First-principles data

## Ca2SiO4 (C2/c)
SevenNet-l3i5 (machine-learned potential) results
volume per atom: 14.0 Å³ per atom
observed: Ca2SiO4 (P21/c): volume = 12.37 Å³/atom (diffraction)

## TaSn2 (P6222), (11-20) surface, 3.6 Å film
GGA-PBEsol results
vacuum work function: 4.23 eV

## Pd3V2S8, P substituting for S (3-fold site) in a sheet, 3.12% P
r²SCAN results
remark: doubtful
VBM depth below vacuum: 6.07 eV

## Hf3Nb3SnSi (R-3)
GGA-PBEsol results
volume per atom: 18.5 Å³ per atom

## Pt2PdSi4 (R-3m), Au substituting for Pt, 1 in 8
N12 results
N(E) within ~0.4 eV of E_F: 0.323 states/eV per atom

## r-TiAl2
LDA results
remark: doubtful: it includes the strain energy of another functional's geometry
formation energy: -0.47 eV atom⁻¹

## Cd2Zn3SSe4 (R3m), In_Cd (next to 3 S and 1 Se), 1 in every 8 substituted
r²SCAN results
lattice constant a: 4.102 Å
lattice parameter c: 50.75 Å
average distance from the impurity site to the 4 nearest atoms: 2.610 Å
ΔV_atom/V_atom: 0.974 %

## Sc2Zn (Pnma)
GGA-PBEsol results
calculated band-gap energy: 0.00 eV

## Co4PdNi (Amm2), (110) surface plane, d_slab = 5.4 Å
AM05 results
remark: doubtful: it includes the strain energy of another functional's geometry
specific surface energy: 2.87 J/m^2

## NaIn2BiI6 (R3), neutral V_I (site 1 of 2), supercell size: 30 atoms
DSH results
calculated max. energy gap near E_F: 2.083 eV
calculated E_gap (HOMO-LUMO): 2.083 eV
total magnetization of the cell: 1 Bohr magnetons
largest local magnetic moment (spin contribution): 0.491 Bohr magnetons

## 1T-HfS2, Se_S, 1 in every 18 substituted
r2SCAN+D3(BJ) results
lattice constant a: 3.639 Å
lattice parameter c: 5.939 Å
average distance from the impurity site to the 3 nearest atoms: 2.663 Å
ΔV_atom/V_atom: 0.819 %

## GaTaO4 (Pnc2), neutral Ta_Ga, 24-atom host supercell, chemical potentials taken from the elemental phases
MACE-MPA-0 (machine-learned potential) results
remark: doubtful
formation energy: -1.89 eV